At the PBEsol level, Ca2O6ScTa [Pmm2] shows a volume of 13 Å³/atom.
According to rev-vdW-DF2, PbSe [Cmcm] has a volume of 29 Å³/atom. Measurements on PbSe (Fm-3m) find a volume of 28.45 Å³/atom (120 K, diffraction).
According to MEAM (force field), Ni3Pd [Fm-3m] (at a pressure of 12 GPa) has a volume of 11 Å³/atom.
According to SevenNet-l3i5 (machine-learned potential), CoNi2Pt3 [C2/m] (-1.5% equibiaxial strain in (001)) has a volume of 13 Å³/atom.
According to PBEsol, C2TaW [R-3m] has a volume of 11 Å³/atom.
According to r2SCAN, AuRbSe [Cmcm] (+3% equibiaxial strain in (001)) has a volume of 34 Å³/atom. Experimentally, unstrained AuRbSe (Cmcm) has a volume of 31.76 Å³/atom (diffraction).
According to r2SCAN, hexagonal-diamond Ge (+0.75% equibiaxial strain in (0001)) has a volume of 23 Å³/atom. When unstrained Ge (Fd-3m) is measured, the volume is 22.64 Å³/atom (298 K, diffraction).
At the PBE level, AsBeMg2P [P3m1] shows a volume of 18 Å³/atom.
At the Tersoff (force field) level, GeSi5 [P3m1] (-1% equibiaxial strain in (0001)) shows a volume of 20 Å³/atom.
At the PET-OMat-S (machine-learned potential) level, TiNiGeSi [Pm] (+3% uniaxial strain along [100]) shows a volume of 15 Å³/atom.
According to PBE, AuIn2 [Fm-3m] has a volume of 25 Å³/atom. In the lab, AuIn2 (Fm-3m) shows a volume of 22.91 Å³/atom (diffraction).
At the PET-MAD-S 1.6 (machine-learned potential) level, tetragonal PSn (-1% equibiaxial strain in (001)) shows a volume of 22 Å³/atom.
According to PBE, chalcopyrite CuInS2 [I-42d] (-2% equibiaxial strain in (100)) has a volume of 22 Å³/atom. In the lab, unstrained CuInS2 (I-42d) shows a volume of 21.04 Å³/atom (diffraction).
According to PBEsol, OSSr2 [P4/mmm] has a volume of 22 Å³/atom.
According to PET-OMAD-S (machine-learned potential), c-Na3PSe4 has a volume of 24 Å³/atom.
According to MACE-MPA-0 (machine-learned potential), BiLiO3 [C2/c] has a volume of 14 Å³/atom.
According to r2SCAN, TaNbP2 [Imm2] (+1.5% biaxial strain in the (001) plane) has a volume of 16 Å³/atom.
At the PBEsol level, ordered In0.5Al0.5As0.5Sb0.5 [Ima2] (Cm ordering) shows a volume of 29 Å³/atom.
According to PBEsol, ordered ZnS0.5Te0.5 [R3m] has a volume of 23 Å³/atom.
At the PET-MAD-S 1.6 (machine-learned potential) level, O6WY2 [Cmce] shows a volume of 13 Å³/atom. Experimentally, O6WY2 (P212121) has a volume of 12.98 Å³/atom (diffraction).
According to optB88-vdW, MoSSe [P6_3mc] has a volume of 20 Å³/atom.
According to PET-OMat-S (machine-learned potential), CeGa2Pd2 [P4/nmm] (+0.75% equibiaxial strain in (110)) has a volume of 19 Å³/atom.
At the GFN1-xTB (tight binding) level, SnGe [F-43m] (at 4.5 GPa) shows a volume of 27 Å³/atom.
At the PBEsol level, wolframite-type NiO4W (ferromagnetic (001) sheets with alternating magnetization) shows a volume of 10 Å³/atom. In experiments on NiO4W (P2/c), the volume is 10.65 Å³/atom (diffraction).